Simulation summary

formula & space group & system & method & result & expt. \\
\hline
rhombohedral AlCu₃Pt & No. 160 & - & EAM (force field) & modulus of rigidity (Hill average) 30.44 GPa; aggregate Young's modulus Y (VRH) 83.32 GPa; second-order elastic constant C11 168.3 GPa; second-order elastic constant C12 90.95 GPa; second-order elastic constant C13 64.73 GPa; second-order elastic constant C33 174.2 GPa & - \\
InSbSe2Te & R3m & - & LDA & modulus of rigidity (Hill average) 19.19 GPa; aggregate Young's modulus Y (VRH) 49.92 GPa; second-order elastic constant C11 88.89 GPa; second-order elastic constant C12 34.66 GPa; second-order elastic constant C13 27.34 GPa; second-order elastic constant C33 44.99 GPa & - \\
Ga5NAs4 & R3m & - & PET-OMat-S (machine-learned potential) & modulus of rigidity (Hill average) 31.50 GPa; aggregate Young's modulus Y (VRH) 81.47 GPa; second-order elastic constant C11 102.6 GPa; second-order elastic constant C12 56.65 GPa; second-order elastic constant C13 31.58 GPa; second-order elastic constant C33 147.4 GPa & - \\
GaAs & - & - & GFN1-xTB (tight binding) & modulus of rigidity (Hill average) 29.83 GPa; aggregate Young's modulus Y (VRH) 75.94 GPa; second-order elastic constant C11 83.80 GPa; second-order elastic constant C12 41.63 GPa; second-order elastic constant C44 37.64 GPa; Poisson's ratio (Hill) 0.273 & shear modulus 46.6 GPa, Young's modulus 123 GPa, C11 119 GPa (cubic, 298 K), C12 54 GPa (zincblende, 298 K), C44 59.4 GPa (zinc blende, 300 K), Poisson's ratio 0.25 \\
tetragonal Zn₂Ni₃Pd₃N₂ & No. 99 & - & MACE-MPA-0 (machine-learned potential) & modulus of rigidity (Hill average) 52.46 GPa; aggregate Young's modulus Y (VRH) 142.8 GPa; second-order elastic constant C11 276.5 GPa; second-order elastic constant C12 118.0 GPa; second-order elastic constant C13 122.2 GPa; second-order elastic constant C33 261.5 GPa & - \\
rhombohedral W₄Ti & No. 166 & - & PET-OMat-S (machine-learned potential) & modulus of rigidity (Hill average) 88.12 GPa; aggregate Young's modulus Y (VRH) 236.7 GPa; second-order elastic constant C11 366.9 GPa; second-order elastic constant C12 195.1 GPa; second-order elastic constant C13 194.8 GPa; second-order elastic constant C33 362.6 GPa & - \\
trigonal NbTiCrN₃ & No. 164 & P-3m1 atomic arrangement with 33% mixed pairs & PET-OMat-S (machine-learned potential) & modulus of rigidity (Hill average) 121.2 GPa; aggregate Young's modulus Y (VRH) 313.0 GPa; maximum zone-centre phonon frequency ω_max of the modelled cell 588.7 cm⁻¹; relative energy vs. P3m1 ordering 0.762 meV atom⁻¹; Poisson's ratio (Hill) 0.292; longitudinal sound velocity vl (polycrystalline) 7.881 km s⁻¹ & - \\
orthorhombic Ru₂SrBaO₆ & No. 38 & - & SevenNet-0 (machine-learned potential) & modulus of rigidity (Hill average) 54.75 GPa; aggregate Young's modulus Y (VRH) 144.8 GPa & - \\
tetragonal RuMo & No. 123 & - & PET-OMat-S (machine-learned potential) & modulus of rigidity (Hill average) 103.0 GPa; aggregate Young's modulus Y (VRH) 273.1 GPa; second-order elastic constant C11 433.4 GPa; second-order elastic constant C12 115.3 GPa; second-order elastic constant C13 223.5 GPa; second-order elastic constant C33 358.9 GPa & - \\
alpha′-CoFe & - & - & PET-OMat-S (machine-learned potential) & modulus of rigidity (Hill average) 78.63 GPa; aggregate Young's modulus Y (VRH) 205.7 GPa; second-order elastic constant C11 232.4 GPa; second-order elastic constant C12 151.6 GPa; second-order elastic constant C44 122.5 GPa; Poisson's ratio (Hill) 0.308 & - \\
trigonal ZnMgO₂ & No. 156 & - & WC & modulus of rigidity (Hill average) 36.15 GPa; aggregate Young's modulus Y (VRH) 99.30 GPa; energy relative to the Pmn21 phase -33.70 meV atom⁻¹ & - \\
wurtzite ZnS & - & - & SevenNet-0 (machine-learned potential) & modulus of rigidity (Hill average) 30.51 GPa; aggregate Young's modulus Y (VRH) 79.89 GPa; second-order elastic constant C11 114.7 GPa; second-order elastic constant C12 53.75 GPa; second-order elastic constant C13 42.86 GPa; second-order elastic constant C33 120.0 GPa & shear modulus 33.3 GPa (single crystal), Young's modulus 87.3 GPa (single crystal), C11 131.2 GPa, C12 66.3 GPa, C13 50.9 GPa, C33 140.8 GPa \\
rhombohedral AsSbSTe₂ & No. 160 & - & SevenNet-0+D3(BJ) (machine-learned potential) & modulus of rigidity (Hill average) 6.24 GPa; aggregate Young's modulus Y (VRH) 17.78 GPa; second-order elastic constant C11 57.80 GPa; second-order elastic constant C12 43.91 GPa; second-order elastic constant C13 29.68 GPa; second-order elastic constant C33 42.84 GPa & - \\
orthorhombic TiCrLiO₄ & No. 74 & - & rigid-ion Morse (force field) & modulus of rigidity (Hill average) 77.12 GPa; aggregate Young's modulus Y (VRH) 196.3 GPa; Poisson's ratio (Hill) 0.273; longitudinal sound velocity vl (polycrystalline) 8.048 km s⁻¹; transverse sound velocity vt of the polycrystalline aggregate 4.497 km s⁻¹; Debye temperature from elastic constants 678.0 K & - \\
orthorhombic VHfP₂ & No. 44 & - & MACE-MPA-0 (machine-learned potential) & modulus of rigidity (Hill average) 89.86 GPa; aggregate Young's modulus Y (VRH) 225.0 GPa; Poisson's ratio (Hill) 0.252; longitudinal sound velocity vl (polycrystalline) 5.910 km s⁻¹; transverse sound velocity vt of the polycrystalline aggregate 3.404 km s⁻¹; Debye temperature from elastic constants 450.4 K & - \\
orthorhombic GeTeO₄ & No. 65 & - & MACE-MPA-0+D3(BJ) (machine-learned potential) & modulus of rigidity (Hill average) 59.82 GPa; aggregate Young's modulus Y (VRH) 161.1 GPa; Poisson's ratio (Hill) 0.346; longitudinal sound velocity vl (polycrystalline) 6.471 km s⁻¹; transverse sound velocity vt of the polycrystalline aggregate 3.139 km s⁻¹; Debye temperature from elastic constants 458.1 K & - \\
cubic Ge₃N₄ & No. 220 & - & PBEsol & modulus of rigidity (Hill average) 99.97 GPa; aggregate Young's modulus Y (VRH) 254.8 GPa; second-order elastic constant C11 261.1 GPa; second-order elastic constant C12 152.0 GPa; second-order elastic constant C44 149.8 GPa & Ge3N4 (Fd-3m): shear modulus 188 GPa (laser ultrasonics) \\
orthorhombic GaIn₃P₃Sb & No. 25 & - & PET-OMat-S (machine-learned potential) & modulus of rigidity (Hill average) 27.67 GPa; aggregate Young's modulus Y (VRH) 70.66 GPa; Poisson's ratio (Hill) 0.277; empirical Vickers hardness estimate 4.179 GPa; longitudinal sound velocity vl (polycrystalline) 4.312 km s⁻¹; transverse sound velocity vt of the polycrystalline aggregate 2.396 km s⁻¹ & - \\
tetragonal HfTiC₂ & No. 123 & - & MACE-MPA-0 (machine-learned potential) & modulus of rigidity (Hill average) 191.0 GPa; aggregate Young's modulus Y (VRH) 454.7 GPa; second-order elastic constant C11 498.3 GPa; second-order elastic constant C12 147.0 GPa; second-order elastic constant C13 94.38 GPa; second-order elastic constant C33 535.6 GPa & - \\
monoclinic MoTiN & No. 5 & - & PET-OMat-S (machine-learned potential) & modulus of rigidity (Hill average) 79.40 GPa; aggregate Young's modulus Y (VRH) 209.8 GPa; maximum zone-centre phonon frequency ω_max of the modelled cell 621.1 cm⁻¹; relative energy vs. Imma ordering -15.94 meV atom⁻¹ & - \\
Si2Bi3PO14 & P1 & - & MACE-MPA-0 (machine-learned potential) & modulus of rigidity (Hill average) 29.68 GPa; aggregate Young's modulus Y (VRH) 71.87 GPa; Poisson's ratio (Hill) 0.211; longitudinal sound velocity vl (polycrystalline) 3.774 km s⁻¹; transverse sound velocity vt of the polycrystalline aggregate 2.285 km s⁻¹; Debye temperature from elastic constants 314.2 K & - \\
tetragonal ScGaInSb₃ & No. 107 & - & MACE-MPA-0 (machine-learned potential) & modulus of rigidity (Hill average) 22.10 GPa; aggregate Young's modulus Y (VRH) 56.92 GPa; second-order elastic constant C11 73.49 GPa; second-order elastic constant C12 44.11 GPa; second-order elastic constant C13 20.38 GPa; second-order elastic constant C33 86.43 GPa & - \\
cubic Cd₃ZnTe₄ & No. 215 & - & MACE-MPA-0 (machine-learned potential) & modulus of rigidity (Hill average) 13.21 GPa; aggregate Young's modulus Y (VRH) 35.33 GPa; second-order elastic constant C11 46.00 GPa; second-order elastic constant C12 31.18 GPa; second-order elastic constant C44 19.45 GPa; Poisson's ratio (Hill) 0.337 & - \\
orthorhombic ZrGe₃O₈ & No. 65 & - & LDA & modulus of rigidity (Hill average) 120.7 GPa; aggregate Young's modulus Y (VRH) 309.8 GPa; Poisson's ratio (Hill) 0.283; longitudinal sound velocity vl (polycrystalline) 8.124 km s⁻¹; transverse sound velocity vt of the polycrystalline aggregate 4.467 km s⁻¹ & - \\